Computed values

Y₂ScIn₃N₆ (C2), [001] axis strained uniaxially by +2.4% | DFT (r2SCAN) | lattice constant a: 5.834 Å | lattice constant b: 9.863 Å | lattice constant c: 5.961 Å | density: 6.755 g/cm³ | mean distance to the nearest neighbour: 2.311 Å | shortest distance from N to its first shell of neighbours: 2.279 Å
Si₂GeO₆ (C222), (001) biaxial strain, ε = -1.6% | DFT (PBEsol) | lattice constant a: 5.061 Å | lattice constant b: 8.903 Å | lattice constant c: 5.781 Å | density: 2.866 g/cm³ | mean distance to the nearest neighbour: 1.627 Å | shortest distance from Ge to its first shell of neighbours: 1.728 Å
ZrTa₃Si₄ (Pm) | DFT (PBEsol) | lattice constant a: 5.040 Å | lattice constant b: 3.779 Å | lattice constant c: 6.524 Å | density: 9.975 g/cm³ | mean distance to the nearest neighbour: 2.515 Å | β of the conventional cell: 90.73 °
Pt₃Ni₂Ge₂Si₃ (Cmmm), P = 4 GPa | PBE+D3(BJ) | lattice constant a: 3.930 Å | lattice constant b: 26.82 Å | lattice constant c: 2.683 Å | density: 10.94 g/cm³ | mean distance to the nearest neighbour: 2.412 Å | shortest distance from Si to its first shell of neighbours: 2.339 Å
LiLaSb₂ (P4/nmm), (001) biaxial strain, ε = -0.75% | DFT (PBEsol) | lattice constant a: 4.309 Å | lattice constant c: 10.99 Å | density: 6.337 g/cm³ | mean distance to the nearest neighbour: 2.967 Å | shortest distance from La to its first shell of neighbours: 3.250 Å | longest distance from La to its first shell of neighbours: 3.610 Å
FePt₂Ni₄ (R3̄m) | DFT (PBE) | lattice constant a: 2.653 Å | lattice constant c: 43.94 Å | density: 12.66 g/cm³ | mean distance to the nearest neighbour: 2.550 Å
Pt₃NiSi₄ (Pmc2₁), (001) biaxial strain, ε = +1.5% | DFT (PBE) | lattice constant a: 3.611 Å | lattice constant b: 12.07 Å | lattice constant c: 5.442 Å | density: 10.59 g/cm³ | mean distance to the nearest neighbour: 2.401 Å | shortest distance from Ni to its first shell of neighbours: 2.377 Å
WMoS₃Se (R3m), (0001) biaxial strain, ε = -3% | rev-vdW-DF2 | lattice constant a: 3.109 Å | lattice constant c: 38.17 Å | density: 7.095 g/cm³ | mean distance to the nearest neighbour: 2.418 Å | shortest distance from Mo to its first shell of neighbours: 2.397 Å | longest distance from Mo to its first shell of neighbours: 2.397 Å
cobalt monoaluminide (Cm), (010) biaxial strain, ε = +2% | DFT (PBEsol) | lattice constant a: 9.046 Å | lattice constant b: 2.667 Å | lattice constant c: 6.323 Å | density: 5.898 g/cm³ | mean distance to the nearest neighbour: 2.451 Å | shortest distance from Co to its first shell of neighbours: 2.431 Å; vs measured: unstrained CoAl (B2, Pm-3m): density 6.14 g/cm³ (from lattice parameters)
CuZr (Cm) | DFT (PBEsol) | lattice constant a: 6.426 Å | lattice constant b: 8.157 Å | lattice constant c: 5.322 Å | density: 7.618 g/cm³ | mean distance to the nearest neighbour: 2.611 Å | β of the conventional cell: 104.7 °; vs measured: CuZr (amorphous): density 7.3 g/cm³
Al2BiPO8 (P222) | PBE+D3(BJ) | lattice constant a: 4.823 Å | lattice constant b: 5.571 Å | lattice constant c: 6.917 Å | density: 3.770 g/cm³ | mean distance to the nearest neighbour: 1.736 Å
westerveldite (iron monoarsenide), (001) biaxial strain, ε = -1.5% | DFT (PBEsol) | lattice constant a: 5.302 Å | lattice constant b: 3.171 Å | lattice constant c: 6.036 Å | density: 8.559 g/cm³ | mean distance to the nearest neighbour: 2.294 Å | shortest distance from Fe to its first shell of neighbours: 2.294 Å; vs measured: FeAs (orthorhombic MnP-type, Pnma): a = 5.439, b = 3.373, c = 6.026 Å (300 K, powder XRD, on the paper's own axes); unstrained FeAs (Pnma): density 7.83 g/cm³ (298 K)
ScAuGe (P6₃mc) | DFT (PBEsol) | lattice constant a: 4.310 Å | lattice constant c: 6.785 Å | density: 9.570 g/cm³ | mean distance to the nearest neighbour: 2.659 Å; vs measured: a = 4.308, c = 6.846 Å (X-ray diffraction)
Mn₃PtZn₄ (Cmmm), ferromagnetic order | DFT (PBEsol) | lattice constant a: 7.237 Å | lattice constant b: 7.741 Å | lattice constant c: 3.778 Å | density: 9.752 g/cm³ | mean distance to the nearest neighbour: 2.609 Å
CaNi₂SbBi (P4/nmm) | DFT (PBE) | lattice constant a: 4.543 Å | lattice constant c: 10.29 Å
WTiSi2 (Pm), +0.8% uniaxial strain along [100] | DFT (PBEsol) | lattice constant a: 4.850 Å | lattice constant b: 3.992 Å | lattice constant c: 11.82 Å | density: 8.353 g/cm³ | mean distance to the nearest neighbour: 2.520 Å | shortest distance from Si to its first shell of neighbours: 2.495 Å
SnGeTe₂ (R3̄m) | DFT (PBEsol) | lattice constant a: 4.306 Å | lattice constant c: 21.20 Å | density: 6.534 g/cm³ | mean distance to the nearest neighbour: 3.014 Å
InAlP₂ (P4̄m2) | DFT (PBEsol) | lattice constant a: 4.010 Å | lattice constant c: 11.34 Å | density: 3.712 g/cm³ | mean distance to the nearest neighbour: 2.437 Å | shortest distance from Al to its first shell of neighbours: 2.385 Å | longest distance from Al to its first shell of neighbours: 2.397 Å
diboron trioxide (R3̄c) | r2SCAN+rVV10 | lattice constant a: 4.360 Å | density: 2.409 g/cm³ | mean distance to the nearest neighbour: 1.368 Å | shortest distance from B to its first shell of neighbours: 1.368 Å | longest distance from B to its first shell of neighbours: 1.368 Å; vs measured: B2O3 (amorphous): density 1.8 g/cm³ (ambient conditions)
Ga2TeSe (Fmmm), -1% biaxial strain in the (001) plane | DFT (PBE) | lattice constant a: 6.498 Å | lattice constant b: 11.22 Å | lattice constant c: 11.50 Å | density: 5.484 g/cm³ | mean distance to the nearest neighbour: 2.712 Å | shortest distance from Ga to its first shell of neighbours: 2.468 Å
Mn₃Co₃Pt₂ (P4mm) | DFT (PBE) (remark: not the ground state) | lattice constant a: 3.786 Å | lattice constant c: 7.450 Å | density: 11.38 g/cm³ | mean distance to the nearest neighbour: 2.574 Å | shortest distance from Mn to its first shell of neighbours: 2.595 Å | longest distance from Mn to its first shell of neighbours: 2.819 Å
CsKPdBr4 (Pmmm) | DFT (PBE) | lattice constant a: 4.663 Å | lattice constant b: 7.509 Å | lattice constant c: 8.082 Å | density: 3.509 g/cm³ | mean distance to the nearest neighbour: 2.802 Å | shortest distance from K to its first shell of neighbours: 3.519 Å
Ta₃Nb₃V₂N₈ (P3m1) | DFT (PBEsol) | lattice constant a: 2.889 Å | lattice constant c: 22.44 Å | density: 10.60 g/cm³ | mean distance to the nearest neighbour: 2.166 Å | shortest distance from N to its first shell of neighbours: 2.106 Å | longest distance from N to its first shell of neighbours: 2.209 Å
In3GaAl2N6 (P3m1) | DFT (r2SCAN) | lattice constant a: 3.334 Å | lattice constant c: 16.38 Å | density: 5.817 g/cm³ | mean distance to the nearest neighbour: 1.989 Å | shortest distance from Al to its first shell of neighbours: 1.877 Å | longest distance from Al to its first shell of neighbours: 1.999 Å
NaLiMn₄S₈ (F4̄3m), P = 15 GPa | DFT (PBEsol) | lattice constant a: 9.431 Å | density: 4.008 g/cm³ | mean distance to the nearest neighbour: 2.218 Å | shortest distance from S to its first shell of neighbours: 2.177 Å | longest distance from S to its first shell of neighbours: 2.310 Å | change in volume: -13.56 %
Mg₃CdZn₄O₈ (Pm), (001) biaxial strain, ε = +2.4% | DFT (r2SCAN) | lattice constant a: 5.364 Å | lattice constant b: 6.780 Å | lattice constant c: 5.538 Å | density: 4.740 g/cm³ | mean distance to the nearest neighbour: 1.990 Å | shortest distance from Cd to its first shell of neighbours: 2.176 Å
FePtNi₂ (Pmmm), (001) biaxial strain, ε = +1.2% | DFT (LDA) | lattice constant a: 2.613 Å | lattice constant b: 3.515 Å | lattice constant c: 5.118 Å | density: 13.01 g/cm³ | mean distance to the nearest neighbour: 2.463 Å | shortest distance from Pt to its first shell of neighbours: 2.559 Å
La₃MnBi₅ (P6₃/mcm) | DFT (PBE) | lattice constant a: 9.758 Å | lattice constant c: 6.612 Å; vs measured: a = 9.714, c = 6.488 Å (193 K, X-ray diffraction)
Al₅BN₆ (R3), [0001] axis strained uniaxially by +2.4% | DFT (PBEsol) | lattice constant a: 5.220 Å | lattice constant c: 14.87 Å | density: 3.262 g/cm³ | mean distance to the nearest neighbour: 1.767 Å | shortest distance from B to its first shell of neighbours: 1.640 Å | longest distance from B to its first shell of neighbours: 1.694 Å
Ta₂CrV₂N₅ (P3m1), [0001] axis strained uniaxially by -0.5% | DFT (PBEsol) | lattice constant a: 2.817 Å | lattice constant c: 13.44 Å | density: 10.53 g/cm³ | mean distance to the nearest neighbour: 2.086 Å | shortest distance from N to its first shell of neighbours: 2.047 Å | longest distance from N to its first shell of neighbours: 2.184 Å
B₄N₃P (Pmm2), [010] axis strained uniaxially by +2.4% | DFT (PBEsol) | lattice constant a: 2.710 Å | lattice constant b: 5.641 Å | lattice constant c: 3.821 Å | density: 3.304 g/cm³ | mean distance to the nearest neighbour: 1.639 Å | shortest distance from N to its first shell of neighbours: 1.578 Å
scandium orthoaluminate (R3̄) | DFT (LDA) | lattice constant a: 4.998 Å | lattice constant c: 13.57 Å | density: 4.071 g/cm³ | mean distance to the nearest neighbour: 1.906 Å; vs measured: ScAlO3 (perovskite, Pnma): density 4.28 g/cm³